Calculated properties

B1 lanthanum monoselenide by vdW-DF-cx → unit-cell parameter a 6.036 angstrom; vs experiment: a = 6.067 Å (fcc)
ferroelectric tin thiohypodiphosphate by HSE06+D3 → unit-cell parameter a 6.434 angstrom, unit-cell edge length b 7.384 angstrom, lattice constant c 11.110 angstrom, angle β between lattice vectors a and c 124.17 deg; vs experiment: a = 6.529, b = 7.485, c = 11.317 Å (on the paper's own axes)
orthorhombic Pd2Ga in Pnma by PBE0 → unit-cell parameter a 5.585 angstrom, unit-cell edge length b 4.045 angstrom, lattice constant c 7.787 angstrom; vs experiment: a = 5.493, b = 4.064, c = 7.814 Å (diffraction, on the paper's own axes)
full-Heusler Ni2TiSn by vdW-DF2 → unit-cell parameter a 6.268 angstrom; vs experiment: a = 6.09 Å
B2 YIr by rev-vdW-DF2 → unit-cell parameter a 3.409 angstrom; vs experiment: a = 3.4 Å (diffraction)
Ba2B10O17 in P-1 by DFT (PBE) (remark: it relaxed far from the starting structure) → unit-cell parameter a 6.805 angstrom, unit-cell edge length b 10.161 angstrom, lattice constant c 10.292 angstrom, lattice angle α 75.15 deg, angle β between lattice vectors a and c 82.49 deg, angle between the a and b axes 72.10 deg
orthorhombic IrGe in Pnma by hybrid DFT (HSE06) → unit-cell parameter a 5.551 angstrom, unit-cell edge length b 3.599 angstrom, lattice constant c 6.184 angstrom; vs experiment: a = 5.6, b = 3.494, c = 6.287 Å (295 K, powder X-ray diffraction, on the paper's own axes)
orthorhombic potassium thioantimonate (K3SbS4) in Cmc2_1 by vdW-DF2 → unit-cell parameter a 10.896 angstrom, unit-cell edge length b 11.528 angstrom, lattice constant c 7.838 angstrom; vs experiment: a = 10.712, b = 11.289, c = 7.705 Å (diffraction, on the paper's own axes)
defect chalcopyrite cadmium thiogallate in I-4 by DFT (PBEsol) → unit-cell parameter a 5.520 angstrom, lattice constant c 10.191 angstrom; vs experiment: a = 5.577, c = 10.08 Å (thiogallate)
scheelite-type strontium tungstate by optB86b-vdW → unit-cell parameter a 5.427 angstrom, lattice constant c 11.947 angstrom; vs experiment: a = 5.411, c = 11.924 Å (tetragonal)
C15 CePt2 by BLYP → unit-cell parameter a 7.948 angstrom; vs experiment: a = 7.71 Å (Cu2Mg type (C15))
Sr2YTaO6 in P21/c by BLYP → unit-cell parameter a 5.890 angstrom, unit-cell edge length b 5.984 angstrom, lattice constant c 10.225 angstrom, angle β between lattice vectors a and c 124.99 deg
tetragonal Zr2Ag in I4/mmm by PBE+D3 → unit-cell parameter a 3.204 angstrom, lattice constant c 12.045 angstrom; vs experiment: a = 3.246, c = 12.004 Å (diffraction)
B2 LaAg by hybrid DFT (HSE06) → unit-cell parameter a 3.840 angstrom; vs experiment: a = 3.814 Å (CsCl type, polycrystal, 298 K, X-ray diffraction)
β-manganese sulfide by DFT (r2SCAN) → unit-cell parameter a 5.541 angstrom; vs experiment: a = 5.6 Å (sphalerite, 298 K)
orthorhombic BaV2O6·H2O in P2_12_12_1 by DFT (r2SCAN) → unit-cell parameter a 7.390 angstrom, unit-cell edge length b 8.996 angstrom, lattice constant c 9.797 angstrom
2H-tungsten diselenide by RPBE (remark: it relaxed far from the starting structure) → unit-cell parameter a 3.348 angstrom, lattice constant c 17.527 angstrom; vs experiment: a = 3.287, c = 12.983 Å (2H hexagonal, powder, 300 K, synchrotron XRD)
trigonal calcium iodide (CaI2) in P-3m1 by revPBE (remark: it relaxed far from the starting structure) → unit-cell parameter a 4.634 angstrom, lattice constant c 9.402 angstrom; vs experiment: a = 4.48 Å (CdI2 type)
Cr2O3 in R-3c by DFT (r2SCAN) → unit-cell parameter a 4.947 angstrom, lattice constant c 13.645 angstrom; vs experiment: a = 4.954 Å (hexagonal)
delafossite LaCuO2 by B3LYP → unit-cell parameter a 3.877 angstrom, lattice constant c 17.194 angstrom; vs experiment: a = 3.833, c = 17.092 Å (delafossite)
Cu2ZnGeSe4 in I-4 by B3LYP → unit-cell parameter a 5.743 angstrom, lattice constant c 11.316 angstrom; vs experiment: a = 5.607, c = 11.04 Å (powder XRD)
BaHgSe2 in Pmc21 by vdW-DF3-opt2 → unit-cell parameter a 4.377 angstrom, unit-cell edge length b 14.889 angstrom, lattice constant c 7.591 angstrom; vs experiment: a = 4.358, b = 14.881, c = 7.59 Å (153 K, diffraction, on the paper's own axes)
monoclinic zirconia in P2_1/c by DFT (PBEsol) → unit-cell parameter a 5.128 angstrom, unit-cell edge length b 5.211 angstrom, lattice constant c 5.296 angstrom, angle β between lattice vectors a and c 99.61 deg; vs experiment: a = 5.148, b = 5.203, c = 5.316 Å (on the paper's own axes)
H-phase Ti2AlC by BLYP → unit-cell parameter a 3.109 angstrom, lattice constant c 13.815 angstrom; vs experiment: a = 3.04 Å (Cr2AlC type)
B2 cesium auride by DFT (r2SCAN) → unit-cell parameter a 4.284 angstrom; vs experiment: a = 4.263 Å (X-ray diffraction)
tetragonal cerium tetraboride (CeB4) in P4/mbm by HSE06+D3 → unit-cell parameter a 7.151 angstrom, lattice constant c 4.076 angstrom; vs experiment: a = 7.21, c = 4.09 Å (D1e)
L21 Pd2ZrSn by DFT (PBE) → unit-cell parameter a 6.637 angstrom; vs experiment: a = 6.561 Å (cubic MnCu2Al-type full Heusler, 300 K, powder XRD)
half-Heusler lithium zinc phosphide by revPBE → unit-cell parameter a 5.800 angstrom; vs experiment: a = 5.765 Å
monoclinic Na2In2GeSe6 in Cc by hybrid DFT (HSE06) → unit-cell parameter a 12.747 angstrom, unit-cell edge length b 8.347 angstrom, lattice constant c 12.983 angstrom, angle β between lattice vectors a and c 108.35 deg
cubic YRh2 in Fd-3m by DFT (PBE) → unit-cell parameter a 7.546 angstrom; vs experiment: a = 7.488 Å (C15 Cu2Mg type)
RbCuZrSe3 in Cmcm by optB86b-vdW → unit-cell parameter a 3.890 angstrom, unit-cell edge length b 15.086 angstrom, lattice constant c 10.172 angstrom; vs experiment: a = 3.895 Å (single crystal, 293 K, single-crystal X-ray diffraction, on the paper's own axes)
triclinic potassium tetraborate (K2B4O7) in P-1 by vdW-DF-cx → unit-cell parameter a 6.510 angstrom, unit-cell edge length b 9.585 angstrom, lattice constant c 10.424 angstrom, lattice angle α 89.39 deg, angle β between lattice vectors a and c 77.19 deg, angle between the a and b axes 78.68 deg